Within GGA-PBEsol, Ta3CN2 [Amm2, no. 38] (+1.5% uniaxial strain parallel to [010]) is found to have an average volume per atom of 11.5 A^3/atom. Within MACE-MPA-0 (machine-learned potential), scandium orthoaluminate perovskite (+1.5% uniaxial strain parallel to [001]) is found to have an average volume per atom of 9.6 A^3/atom. In experiments on unstrained ScAlO3 (Pnma), the volume is 9.30 Å³/atom (diffraction). ScPb2BiO6 [Imm2, no. 44] was studied in SevenNet-0 (machine-learned potential), where its average volume per atom equals 15.1 A^3/atom. Ru3Co3Ni [R3m, no. 160] was studied in GGA-PBEsol, where its average volume per atom equals 11.9 A^3/atom. LaAsTe3 [P2_1/m, no. 11] was studied in GGA-PBE, where its average volume per atom equals 31.2 A^3/atom. delta-bismuth trioxide [Pn-3m, no. 224] was studied in TPSS, where its average volume per atom equals 17.0 A^3/atom. Experiment gives it a volume of 16.19 Å³/atom (diffraction). LiNbO2S [Cc, no. 9] (+0.75% equibiaxial strain in (001)) was studied in SevenNet-0 (machine-learned potential), where its average volume per atom equals 14.1 A^3/atom. Within SevenNet-l3i5 (machine-learned potential), Ge8S3Se2Te3 [C2/m] is found to have an average volume per atom of 23.6 A^3/atom. Within GGA-PBEsol, KRbAu2O4 [Amm2] (-1% biaxial strain in the (001) plane) is found to have an average volume per atom of 20.3 A^3/atom. TaSi3C2Ge2 [Pm] (-0.8% uniaxial strain along [100]) was studied in GGA-PBE, where its average volume per atom equals 14.6 A^3/atom. Within MACE-MPA-0 (machine-learned potential), Sc2In [P6_3/mmc, no. 194] (+1% equibiaxial strain in (11-20)) is found to have an average volume per atom of 23.6 A^3/atom. Within r²SCAN, Pd2Si (dipalladium silicide) [P6_3/mmc, no. 194] (under 6 GPa) is found to have an average volume per atom of 13.7 A^3/atom. Measurements on Pd2Si (P-62m) at ambient pressure find a volume of 13.94 Å³/atom (diffraction).